First-principles data

1. MoW2Nb in P2/m: r2SCAN N(E) within ~0.2 eV of E_F 0.390 states/eV per atom, average band velocity magnitude at E_F 7.842 10⁵ m/s
2. GeSi2N4 in Imma, +0.8% biaxial strain in the (001) plane: PBE mean atomic volume 9.1 Å³ per atom
3. SnSi6 in R3m, on the lattice of GeSi6: GFN1-xTB (tight binding) N(E) within ~0.4 eV of E_F 0.104 states/eV per atom
4. K2Ag8Te3Se3 in Pmm2: PBEsol N(E) within ~0.4 eV of E_F 0.339 states/eV per atom
5. GaP in R-3m: PBE+D3(BJ) mean atomic volume 20.7 Å³ per atom [measured: GaP (F-43m): volume 20.24 Å³/atom (diffraction)]
6. YSc2In2N5 in Cmmm: r2SCAN+rVV10 (remark: doubtful: it includes the strain energy of another functional's geometry) energy relative to the ordered I4mm structure 3.265 meV/atom
7. Si5Ge3 in P-43m: GFN1-xTB (tight binding) incompressibility 79 GPa
8. Al5PAs3Sb in R3m: PBEsol volumetric mass density 3.618 g/cm3, mean nearest-neighbour distance 2.450 Å, cell length a 4.049 Å, unit-cell edge length c 49.70 Å, avg. NN distance at the Al site (4 neighbors) 2.483 Å
9. C15 Pt2Na in Fd-3m: PBE frequency of the lowest Γ-point optical mode (negative values denote imaginary frequencies) 73.13 cm⁻¹
10. ZnCdTa2O7 in Imma: PBEsol conduction-band effective mass 0.30 m_0
11. cubic GaMn3 in Fm-3m, spins ferromagnetic: MS2 (remark: doubtful: it includes the strain energy of another functional's geometry) formation energy per atom -0.15 eV per atom
12. AlGa2Sb3 in Imm2, +2% uniaxial strain along [100]: MACE-MPA-0 (machine-learned potential) frequency of the lowest Γ-point optical mode (negative values denote imaginary frequencies) 61.19 cm⁻¹
13. monoclinic BaBiO3 in C2/m, +3.38% shear strain between [100] and [010]: PBE+D4 N(E) within ~0.2 eV of E_F 0.043 states/eV per atom, E_strained − E_unstrained 2.117 meV/atom, σ_shear 1.039 GPa
14. SnMg2GeN4 in Pc, +2% biaxial strain in the (001) plane: mBJ conduction-band effective mass 0.29 m_0
15. PbZrSr2O6 in P4/mmm: PBEsol (remark: doubtful) hole eff. mass (directional harmonic avg.) 0.655 m_0
16. Al3IrRu4Ti2 in P4mm, -2.4% biaxial strain in the (001) plane, other dimensions held: PBEsol mean nearest-neighbour distance 2.545 Å, shortest Ru–neighbor distance in the first coordination shell 2.520 Å, distance from Ru to its farthest first-shell neighbor 2.581 Å
17. Al2NAs in Cm: r2SCAN (remark: doubtful: the gap is so narrow that the bands may be crossed or inverted) calculated minimum direct energy gap 0.369 eV
18. In5P4As in Cm: WC (remark: doubtful: the gap is so narrow that the bands may be inverted) hole eff. mass (directional harmonic avg.) 0.064 m_0
19. Al3N2P in P3m1: MACE-MPA-0 (machine-learned potential) mean atomic volume 13.5 Å³ per atom
20. Hf2NbCN2 in Immm: PET-MAD-S 1.6 (machine-learned potential) mean atomic volume 11.6 Å³ per atom
21. ZrAl2SrO6 in Imm2, -0.8% biaxial strain in the (001) plane: HSE06@PBE calculated minimum direct energy gap 5.450 eV
22. MoWTe4 in Pmma: rVV10 (remark: doubtful) hole eff. mass (directional harmonic avg.) 1.465 m_0
23. WVS4 in P-6m2: PBE+D3(BJ) N(E) within ~0.2 eV of E_F 0.295 states/eV per atom, degree of spin polarisation around E_F -38.44 %, largest local spin magnetic moment μ_spin 0.682 μ_B
24. AlGa5P2As4 in R3, at 4 GPa: PBEsol volume change -4.694 %
25. NbAlBa2O6 in Fm-3m: SevenNet-0+D3(BJ) (machine-learned potential) incompressibility 157 GPa
26. Ta2Nb2Mo2C3 in C2/m, +1.5% biaxial strain in the (001) plane: MACE-MPA-0 (machine-learned potential) mean atomic volume 13.7 Å³ per atom
27. cubic perovskite ZrBaO3: SevenNet-l3i5 (machine-learned potential) mean atomic volume 15.4 Å³ per atom [measured: volume 14.73 Å³/atom (diffraction)]
28. AlZr2Ti in R-3m: PBE formation energy per atom -0.17 eV per atom
29. wurtzite AlN in P63mc, -3% uniaxial strain along [11-20]: PBE low-frequency dielectric constant 8.6 [measured: unstrained AlN (P63mc): static permittivity 8.8 (298 K)]
30. Ge3Si7 in I-4m2: optB88-vdW conduction-band effective mass 0.27 m_0
31. RuSe2 in Pnnm: GW (G₀W₀@PBEsol) calculated electronic band gap 0.62 eV [measured: RuSe2 (Pa-3): optical gap 1.0 eV (298 K)]
32. Ruddlesden-Popper SnSr2O4 in I4/mmm: r2SCAN conduction-band effective mass 0.36 m_0